DFT results

LDA gives hexagonal Ag2 Al3 Fe1 Ga3 (P$\bar{6}$2m) (constrained to the FeZn$_2$Al$_3$Ga$_3$ lattice) a density of states within about 0.2 eV of the Fermi level of 0.624 states/eV per atom. When unstrained Sr2CoWO6 (P21/c) is measured, the ordered moment is 2.35 μB (powder, for Co, 4 K, neutron diffraction). r2SCAN gives Sr2CoWO6 (Fm-3m) (on the lattice of Ba2CoWO6) a density of states within about 0.2 eV of the Fermi level of 0.502 states/eV per atom, a spin polarisation near the Fermi level of -100 % and a largest spin moment on one atom of 2.705 μB. HSE06 gives Ti5Ir (C2/m) (remark: doubtful: it includes the strain energy of another functional's geometry) a formation energy of -0.37 eV/atom. TM predicts that orthorhombic Ga1 Mg2 Pd2 (Immm) has a density of states within about 0.2 eV of the Fermi level of 0.370 states/eV per atom.